At the DFT (PBEsol) level, ReAuZn2 in P4/mmm shows an average volume per atom of 14.6 Å^3/atom. At the DFT (PBEsol) level, trigonal barium disilicide in P-3m1 shows an average DOS within approximately ±0.2 eV of the Fermi level of 0.377 states/eV per atom. At the PET-OMAD-S (machine-learned potential) level, ScYN$_2$ in P2/m shows a compression modulus of 177 GPa. At the BLYP level, Co$_5$Ag$_6$Al in P3m1 shows an average DOS within approximately ±0.4 eV of the Fermi level of 0.793 states/eV per atom, a near-E$_F$ spin polarization of -62.74 % and a maximum site-projected spin moment of 1.755 μB. According to DFT-LDA, In3BP2As2 in Pmm2 has an average volume per atom of 22.1 Å^3/atom. At the MACE-MPA-0 (machine-learned potential) level, PdCuTi$_4$ in P4/mmm shows a C44 of 26.89 GPa, a Hill-averaged Poisson ratio of 0.397, a v$_L$ (polycrystal) of 4.604 km s⁻¹, a transverse elastic wave velocity in the polycrystal of 1.902 km s⁻¹ and an elastic Debye temperature θ$_D$ of 242.3 K. At the r2SCAN meta-GGA level, SrNb$_2$C$_2$ in P2/m (-1% (001) biaxial strain) shows an average volume per atom of 17.4 Å^3/atom. At the DFT (PBEsol) level, CuTi in Cmcm (same cell size and shape as CuZr) (remark: doubtful) shows an average band velocity magnitude at E$_F$ of 1.645 10⁵ m/s. According to PET-OMat-S (machine-learned potential), SrCdPCl in Pmm2 has a ΔH$_f$ of -1.04 eV per atom. At the PBE+D3(BJ) level, 1T-PtSe2 in P-3m1 (-2% uniaxial strain along [1-100]) shows a minimum optical phonon frequency ω$_{min}$ at the Γ point (imaginary modes negative) of 156.9 1/cm. At the r2SCAN meta-GGA level, gamma-Ge3N4 in Fd-3m shows a CBM effective mass of 0.39 m₀. At the DFT (PBE) level, a 2D form of ReMo3S8 (both in-plane lattice constants changed by -1%) shows an average DOS within approximately ±0.2 eV of the Fermi level of 0.469 states/eV per atom. At the PET-OMAD-S (machine-learned potential) level, CuBiS$_2$ in Pnma (uniaxial strain ε = +1.5% along [100]) shows a ΔE vs. the undeformed cell of 1.061 meV/atom and a uniaxial stress (tension positive) of 1.070 GPa. At the DFT (PBE) level, CoZn$_2$O$_3$ in Cmc2$_1$ (AFM, alternating (001) planes) (remark: doubtful) shows an average DOS within approximately ±0.4 eV of the Fermi level of 0.169 states/eV per atom. According to DFT (PBE), TlBr (thallium bromide) in F-43m (same cell size and shape as TlCl) has an average nearest-neighbor distance of 3.117 Å and an average Br-site bond length (4 nearest neighbors) of 3.117 Å. At the DFT (PBE) level, Ba$_2$CaTi$_3$O$_9$ in P4/mmm (remark: doubtful) shows a hole eff. mass (directional harmonic avg.) of 1.199 m₀. According to r2SCAN+rVV10, TiSnWSe$_6$ in Cm (remark: doubtful: it includes the strain energy of another functional's geometry) has a ΔH$_f$ of -0.64 eV per atom. At the DFT (PBE) level, ZrPtSi in Pnma (sheared by +5.4% between the [001] and [010] axes) shows an average nearest-neighbor distance of 2.547 Å, a smallest first-neighbour distance of zirconium of 2.745 Å and a largest Zr–ligand distance in the first coordination shell of 3.502 Å. At the DFT (PBEsol) level, a sheet of Hf4SeS3Te4 (+2% biaxial strain in its plane) (remark: doubtful) shows an electron work function of 4.68 eV. According to DFT (PBE), GaAl$_2$NP$_2$ in P3m1 has a ΔH$_f$ of -0.46 eV per atom. At the PBE+D3(BJ) level, In$_2$NSb in P-4m2 shows an average volume per atom of 24.3 Å^3/atom. At the DFT-LDA level, MgCd$_3$ZnTe$_5$ in Cm (+2% (001) biaxial strain) shows a CBM effective mass of 0.07 m₀. According to r2SCAN meta-GGA, Sr$_2$ZrRuO$_6$ in I4/m (P = 1.5 GPa) has an average volume per atom of 12.9 Å^3/atom. At the DFT (PBEsol) level, HfGeO4 in P-421m (-1.2% biaxial strain in the (001) plane) shows an average volume per atom of 10.7 Å^3/atom. When unstrained HfGeO4 (I41/a) is measured, the volume is 10.34 Å³/atom (diffraction).